First-principles data

TaNb2N3 in R32 was studied in PBEsol, where its volume equals 10.6 Å³ per atom.
Experimentally, VC (Fm-3m) has a volume of 9.14 Å³/atom (diffraction). rocksalt VC in Fm-3m was studied in PBEsol, where its volume equals 8.8 Å³ per atom.
Within SevenNet-0 (machine-learned potential), InGa3As2Sb2 in Cmm2 is found to have a volume of 28.3 Å³ per atom.
ZnCr2Se4 in Fd-3m (-2.4% uniaxial strain along [111]) was studied in SevenNet-0 (machine-learned potential), where its volume equals 21.1 Å³ per atom.
Within MACE-MPA-0 (machine-learned potential), Pb4SeTe3 in P4/mmm is found to have a volume of 34.2 Å³ per atom.
Al4PAs3 in R3m was studied in PET-MAD-S 1.6 (machine-learned potential), where its volume equals 22.3 Å³ per atom.
Within PBEsol, CdZnS2 in P3m1 is found to have a volume of 21.9 Å³ per atom.
RbSrLaTeO6 in F-43m (under an applied pressure of 3 GPa) was studied in PBE, where its volume equals 15.6 Å³ per atom.
HfTiSi2 in P21/m was studied in PBE, where its volume equals 16.2 Å³ per atom.
Within PBE+U, BaEu2MoO6 in Fm-3m is found to have a volume of 17.0 Å³ per atom.
MgC6 in P6/mmm was studied in PET-OMat-S (machine-learned potential), where its volume equals 17.6 Å³ per atom.
As measured, VN (Fm-3m) at ambient pressure has a volume of 8.79 Å³/atom (diffraction). Within vdW-DF-cx, VN in P4/nmm (at 2 GPa) is found to have a volume of 8.6 Å³ per atom.
In experiments on unstrained Al2Cu (I4/mcm), the volume is 14.96 Å³/atom (diffraction). fluorite-type Al2Cu (+0.5% isotropic strain within the (111) plane) was studied in PBEsol, where its volume equals 15.8 Å³ per atom.
Within LDA, Mg2TiSiO6 in R3 (+3% uniaxial strain along [0001]) is found to have a volume of 9.5 Å³ per atom.
Experimentally, GeO2 (P42/mnm) has a volume of 9.21 Å³/atom (diffraction). Within SevenNet-0 (machine-learned potential), GeO2 in P6322 is found to have a volume of 18.1 Å³ per atom.
Within SevenNet-0 (machine-learned potential), Fe3Ni2 in C2/m (uniaxially strained by -2.25% along [001]) is found to have a volume of 11.2 Å³ per atom.
Experimentally, MgCu2 (Fd-3m) at ambient pressure has a volume of 14.42 Å³/atom (diffraction). MgCu2 in Fd-3m (at 20 GPa) was studied in PBEsol, where its volume equals 12.1 Å³ per atom.
Within PET-OMat-S (machine-learned potential), SnSi3 in P-4m2 (+3% isotropic strain within the (001) plane) is found to have a volume of 24.6 Å³ per atom.
Within PBEsol, TiBr2 in Fm-3m is found to have a volume of 23.1 Å³ per atom.
Y2MnCoO6 in P-6m2 (-2% biaxial strain in the (11-20) plane) was studied in PBEsol (remark: not the ground state; doubtful: the cells may differ in a second way, such as a distortion that only some of them made, so their differences needn't come from the stated change), where its volume equals 11.9 Å³ per atom.
FeCo5 in P-3m1 was studied in EAM (force field), where its volume equals 11.2 Å³ per atom.
Within PBE, GaAlBAs3 in P3m1 (-0.8% isotropic strain within the (0001) plane) is found to have a volume of 20.1 Å³ per atom.
In experiments on unstrained Ag3Sn (Pmmn), the volume is 18.49 Å³/atom (diffraction). Within PET-MAD-S 1.6 (machine-learned potential), epsilon-Ag3Sn in Pmmn (-0.8% uniaxial strain along [001]) is found to have a volume of 18.8 Å³ per atom.
Be2ZnBr6 in C222 was studied in SevenNet-l3i5 (machine-learned potential), where its volume equals 35.6 Å³ per atom.
Experimentally, ZrO2 (P42/nmc) has a volume of 11.13 Å³/atom (diffraction). Within AM05, ZrO2 in P42/nmc is found to have a volume of 11.2 Å³ per atom.
Within PBE, AuCuSn2 in R3 (+2% isotropic strain within the (0001) plane) is found to have a volume of 22.2 Å³ per atom.
As measured, unstrained CdTe (F-43m) has a volume of 34.01 Å³/atom (diffraction). wurtzite CdTe (+1% isotropic strain within the (0001) plane) was studied in PBE, where its volume equals 36.7 Å³ per atom.
Zr5CN4 in R-3m was studied in PBE, where its volume equals 12.3 Å³ per atom.
Within LDA, Cs2PbCdBr6 in Pmm2 is found to have a volume of 34.9 Å³ per atom.
Within EAM (force field), W2CuAl5 in P4/mmm (uniaxially strained by +1.6% along [100]) is found to have a volume of 16.2 Å³ per atom.
Within EAM (force field), Fe2PtNi9 in Cmmm (+1.6% uniaxial strain along [100]) is found to have a volume of 11.2 Å³ per atom.
Experiment gives MgS (Fm-3m) a volume of 17.61 Å³/atom (diffraction). Within r²SCAN+D3(BJ), B4 MgS (initial structure: wurtzite) is found to have a volume of 22.3 Å³ per atom.